- (010)-oriented Al2GaP2As surface [No. 44], 11.7 Å film: DFT (PBEsol) EA 4.36 eV
- TaRu [No. 166]: DFT (PBEsol) lattice constant a 2.916 Å, c 12.82 Å
- (001)-oriented B1 TaC surface, 11.1 Å film: revPBE work function 3.52 eV [experiment: work function = 4.3 eV ((001) face, experiment quoted from Aizawa)]
- TaMoS2Se2 [P3m1], neutral Ta-on-Mo antisite, 24-atom cell, from the pure elements: DFT-LDA (remark: doubtful: it includes the strain energy of another functional's geometry) E_form -0.57 eV
- Ni2ZnGa, slab cut parallel to the (110) plane, about 8 Å thick, with Si for the outermost Ga: DFT (PBEsol) work function 4.87 eV
- (11-20)-oriented NaSn2As2 surface [No. 166], 8.1 Å film: DFT (PBE) average nearest-neighbor distance ⟨dNN⟩ 2.745 Å, geometric slab thickness excluding atomic radii 6.560 Å, minimum atomic pair distance r_min 2.646 Å
- ZrTaVSi6 [P2]: LDA+SOC DOS within ~0.4 eV of EF 0.306 states/eV per atom
- MgTe, slab cut parallel to the (10-10) plane, about 12 Å thick, with S for the outermost Te: LAK E_vac − E_VBM 5.99 eV